Simulation summary

At the rev-vdW-DF2 level, tetragonal LiAuCl₂ (space group No. 132) shows a theoretical bandgap energy of 2.25 eV. According to PBE, monoclinic K₃Mn₂Si₂O₈ (space group No. 5) has a net magnetic moment μ of 0.00 μB per atom. According to r²SCAN+U+rVV10, monoclinic CoReO₄ (space group No. 12) has a volume of 10.5 A^3/atom. At the r²SCANh level, Rb2TcI6 (space group Fm-3m) shows an electronic band gap (r2SCANh hybrid meta-GGA) of 1.71 eV and a r²SCANh direct–fundamental gap difference of 0.00 eV. According to r2SCAN, hexagonal TcOs (space group No. 187) has a net magnetic moment μ of 0.00 μB per atom. According to HSE06, tetragonal NbVO₅ (space group No. 129) has a theoretical bandgap energy of 3.08 eV. At the r²SCAN+U level, triclinic Li₁₀Fe₉O₁₉ (space group No. 2) shows a volume of 9.0 A^3/atom. At the HSE06 level, monoclinic phosphoryl nitride (PON) (space group No. 9) shows a theoretical Eg (direct) of 7.28 eV. According to PBE, La2NiTiO6 (space group P21/m) has a formation energy from the elements of -2.83 eV/atom. At the PBE level, cubic Mg₄Mo₃O₁₃ (space group No. 215) shows a net magnetic moment μ of 0.00 μB per atom. According to r²SCAN+rVV10, In2TeS (space group Pm) has a volume of 31.1 A^3/atom. At the r2SCAN level, orthorhombic Cs₂NiAs₂ (space group No. 62) shows a formation energy from the elements of -0.53 eV/atom. According to PBE, orthorhombic copper indium disulfide (CuInS₂) (space group No. 33) has a formation energy from the elements of -0.49 eV/atom. In experiments on CuInS2 (I-42d), the formation enthalpy is -222 kJ/mol, or -0.574 eV per atom (give or take 0.034, from 902 to 1,110 K, by Knudsen-cell mass spectrometry). According to r2SCAN, α-titanium nitride iodide has a net magnetic moment μ of 0.00 μB per atom. According to PBE, hexagonal W₂Fe₃Ni (space group No. 194) has a volume of 12.4 A^3/atom. At the r2SCAN level, rhombohedral AlSi₄C₄N (space group No. 160) shows an ε∞ (r2SCAN) of 6.04.